Computed values

DFT (PBE) gives 24R-SiC (space group R3m, No. 160) ((101̄0) in-plane biaxial strain of +2.4%, no out-of-plane cell relaxation) a mean distance to the nearest neighbour of 1.911 Å, a shortest distance from C to its first shell of neighbours of 1.910 Å and a longest distance from C to its first shell of neighbours of 1.945 Å.
DFT-LDA predicts that Cu2Br3I (space group P-6m2) has a density of 5.420 g/cm³, a mean distance to the nearest neighbour of 2.443 Å, a lattice constant a of 4.137 Å, a lattice constant c of 10.20 Å and a mean distance from the Cu site to its 5 nearest neighbours of 2.454 Å.
HSE06@PBE predicts that ordered Ge₂.₅Si₀.₅N₄ (space group Pm, No. 6) (+1.2% shear deformation between [010] and [001]) has a calculated smallest direct gap of 3.725 eV.
WC gives rock-salt CdTe (space group Fm-3m) a density of states at the Fermi level of 0.502 states/eV per atom and a mean Fermi velocity of 5.457 10⁵ m/s.
rev-vdW-DF2 gives GeSn3Zn2O6 (space group P4mm) a volume of 17.0 Å³/atom.
vdW-DF-C09 gives YPd3N2I2 (space group Cc) (remark: doubtful: it includes the strain energy of another functional's geometry) an energy of formation of -0.40 eV/atom.
PET-MAD-S 1.6 (machine-learned potential) predicts that HfSiO₄ (space group Cmmm, No. 65) (-1.2% biaxial strain parallel to (100)) has an energy relative to the unstrained cell of 5.181 meV/atom and a mean in-plane stress, positive in tension of -6.848 GPa.
DFT (PBE) predicts that Ga5YN6 (space group Cm) (remark: doubtful: it includes the strain energy of another functional's geometry) has an energy of formation of -0.54 eV/atom.
r²SCAN+D3(BJ) predicts that NbF₅ (space group I4/m, No. 87) has a volume of 13.7 Å³/atom. In the lab, NbF5 (C2/m) shows a volume of 14.72 Å³/atom (diffraction).
DFT (PBEsol) predicts that ordered CsAgSi₀.₅Ge₀.₅O₃ (space group C2, No. 5) has a lowest optical phonon at the zone centre (negative if imaginary) of 30.00 cm⁻¹.
DFT (r2SCAN) predicts that Cs2SnBrClI4 (space group I4mm) (-1.5% biaxial strain in the (001) plane) has a strain normal to the (001) plane of 1.422 %.
DFT (r2SCAN) gives InBPSb (space group R3m, No. 160) (under 3 GPa pressure) a bulk modulus of 90 GPa.